Computed values

Compound, Symmetry, Case, lab value, Functional, Result
C3Si6Sn, "Cm, No. 8", -, -, PBEsol, lattice parameter along the a axis 12.66 angstrom; lattice constant b 2.856 angstrom; c lattice constant 9.060 angstrom; crystallographic density Dx 3.927 g/cm^3; ⟨dNN⟩ 1.930 angstrom; angle between the a and c axes of the conventional cell 123.4 °
MoSi6TaV, "P2, No. 3", at 6 GPa, -, PBE, lattice parameter along the a axis 4.620 angstrom; lattice constant b 6.436 angstrom; c lattice constant 4.630 angstrom; crystallographic density Dx 6.880 g/cm^3; ⟨dNN⟩ 2.497 angstrom; min. V–1NN distance 2.494 angstrom
HfO8Ti2Zr, "Pm, No. 6", +1% biaxial strain in the (001) plane, -, PBE, lattice parameter along the a axis 4.794 angstrom; lattice constant b 3.161 angstrom; c lattice constant 9.402 angstrom; crystallographic density Dx 5.751 g/cm^3; ⟨dNN⟩ 2.002 angstrom; min. O–1NN distance 1.923 angstrom
AsBaCo2O8P, "R3, No. 146", -2% biaxial strain in the (0001) plane, -, PBE, lattice parameter along the a axis 4.805 angstrom; c lattice constant 25.13 angstrom; crystallographic density Dx 4.850 g/cm^3; ⟨dNN⟩ 1.795 angstrom; min. Co–1NN distance 2.048 angstrom; longest Co–neighbour distance in the first coordination sphere 2.105 angstrom
Al4Ba, "I4/mmm, No. 139", -, "a = 4.566, c = 11.278 Å (body-centred tetragonal Al4Ba type), density = 3.54 g/cm³ (X-ray density)", PBEsol, lattice parameter along the a axis 4.527 angstrom; c lattice constant 11.24 angstrom; crystallographic density Dx 3.534 g/cm^3; ⟨dNN⟩ 2.840 angstrom; min. Al–1NN distance 2.663 angstrom; longest Al–neighbour distance in the first coordination sphere 2.704 angstrom
Tl2LiInCl6, P-3m1, -, -, PBE, lattice parameter along the a axis 7.227 angstrom; c lattice constant 6.372 angstrom; crystallographic density Dx 4.282 g/cm^3; ⟨dNN⟩ 2.707 angstrom; min. In–1NN distance 2.540 angstrom; longest In–neighbour distance in the first coordination sphere 2.540 angstrom
MoS8TaW2, "P3m1, No. 156", -, -, r²SCAN+D3(BJ), lattice parameter along the a axis 3.208 angstrom; c lattice constant 24.62 angstrom; crystallographic density Dx 6.819 g/cm^3; ⟨dNN⟩ 2.419 angstrom; min. S–1NN distance 2.409 angstrom; longest S–neighbour distance in the first coordination sphere 2.440 angstrom
GeO4Si, "P21212, No. 18", +1.2% biaxial strain in the (100) plane, -, PBEsol, lattice parameter along the a axis 4.160 angstrom; lattice constant b 4.701 angstrom; c lattice constant 5.267 angstrom; crystallographic density Dx 5.311 g/cm^3; ⟨dNN⟩ 1.816 angstrom; min. O–1NN distance 1.789 angstrom